In experiments on LaLuO3 (perovskite, Pnma), the static permittivity is 22 (single crystal). DFT-r2SCAN predicts that LaLuO3 in P-6m2 has a static relative permittivity of 13.6.
DFT-r2SCAN predicts that K2SeS in P6_3mc has a static relative permittivity of 6.3.
DFT-r2SCAN predicts that AlInN2 in P-4m2 (+2% axial strain in the [100] direction) has a static relative permittivity of 10.3.
DFT-r2SCAN predicts that HfNb2O7 in Pa-3 (at 2 GPa) has a static relative permittivity of 10.3.
DFT-r2SCAN predicts that RbLi2InBrCl5 in P1 has a static relative permittivity of 6.9.
DFT-PBEsol gives Ba2WO5 in Pnma (+3% axial strain in the [001] direction) a static relative permittivity of 50.5.
DFT-PBEsol predicts that pyrite-type GeN2 in Pa-3 (+1.5% biaxial strain in the (001) plane, other dimensions held) has a static relative permittivity of 17.2.
DFT-PBEsol gives SrCaO2 in P4/mmm a static relative permittivity of 30.3.
DFT-PBEsol gives CaSb2HfO6 in R3 a static relative permittivity of 10.7.
Experiment gives BaTa2O6 (phase not stated) a static permittivity of 22 (film, sputtered). DFT-PBEsol gives BaTa2O6 in P-31m a static relative permittivity of 16.6.
DFT-PBEsol predicts that GaAlS3 in Cc has a static relative permittivity of 9.9.
Experimentally, Pb2O3 (P21/c) has a static permittivity of 15 (powder, 300 K, dielectric measurement). DFT-r2SCAN gives Pb2O3 in P21/c a static relative permittivity of 26.0.
DFT-PBEsol gives Ga7P5As2 in R3m (in the Al7P5As2 lattice) (remark: doubtful) a static relative permittivity of 13.7.
DFT-PBEsol predicts that LiCu2VS4 in P-42m (remark: doubtful) has a static relative permittivity of 6.4.
DFT-PBEsol predicts that LiSr2CuSb2 in P-6m2 (remark: doubtful) has a static relative permittivity of 22.6.
r2SCAN+D3(BJ) gives FrNa2AsS4 in I-42m a static relative permittivity of 6.6.